DFT results

Calculations on SrMg$_{2}$InO (space group P4/mmm) with OFR2 (remark: doubtful: it includes the strain energy of another functional's geometry) yield a formation energy per atom of -1.01 eV per atom.
With PBEsol, we obtain for Ti$_{3}$Hf (space group P6$_{3}$/mmc) a formation energy per atom of 0.02 eV per atom.
With HSE06, we obtain for Ti$_{4}$Ni$_{3}$Pt$_{3}$ (space group Amm2) (SL with (m, n) = (1, 1)) a formation energy per atom of -0.74 eV per atom.
With r²SCAN, we obtain for Co$_{3}$Cu (space group Imm2) (remark: doubtful: it includes the strain energy of another functional's geometry) a formation energy per atom of 0.11 eV per atom.
Calculations on Cu$_{2}$As$_{2}$SeS (space group P2$_{1}$/c) (SL with (m, n) = (2, 2)) with MACE-MPA-0 (machine-learned potential) yield a formation energy per atom of -0.15 eV per atom.
Calculations on V$_{2}$RuPt (space group Pmmm) (SL with (m, n) = (1, 1)) with LDA yield a formation energy per atom of -0.34 eV per atom.
Calculations on CoNiAlSi$_{2}$ (space group P2/m) (SL with (m, n) = (1, 1)) with r²SCAN yield a formation energy per atom of -0.48 eV per atom.
Calculations on Zr$_{3}$Ti$_{3}$Sn$_{2}$ (space group P$\bar{6}$m2) (SL with (m, n) = (1, 1)) with LDA (remark: doubtful: it includes the strain energy of another functional's geometry) yield a formation energy per atom of -0.32 eV per atom.
With PBEsol, we obtain for NbGeO4 (space group P-421m) (2 + 2 superlattice) a formation energy per atom of -2.14 eV per atom.
With PET-OMat-S (machine-learned potential), we obtain for GeSiC (space group I$\bar{4}$m2) a formation energy per atom of 0.33 eV per atom.
Experimentally, IrGa (Pm-3m) has a formation enthalpy of -86.6 kJ/mol, or -0.4488 eV/atom (298 K, direct synthesis calorimetry). Calculations on IrGa (space group Pnma) with LDA (remark: doubtful: it includes the strain energy of another functional's geometry) yield a formation energy per atom of -0.27 eV per atom.
With MACE-MPA-0 (machine-learned potential), we obtain for TaSi (space group Pnma) a formation energy per atom of -0.44 eV per atom.
With PBEsol, we obtain for OsRuAl$_{4}$ (space group P2$_{1}$/c) (SL with (m, n) = (2, 2)) a formation energy per atom of -0.51 eV per atom.
Calculations on MnIr$_{2}$Co (space group P4/mmm) with LDA (remark: doubtful: it includes the strain energy of another functional's geometry) yield a formation energy per atom of -0.08 eV per atom.
With optB88-vdW, we obtain for CaCuAuSn$_{2}$ (space group P2/c) (SL with (m, n) = (2, 2)) (remark: doubtful: it includes the strain energy of another functional's geometry) a formation energy per atom of -0.33 eV per atom.
With LDA, we obtain for Mg$_{2}$Cd$_{2}$CoCu$_{3}$ (space group P4mm) (SL with (m, n) = (1, 1)) a formation energy per atom of 0.06 eV per atom.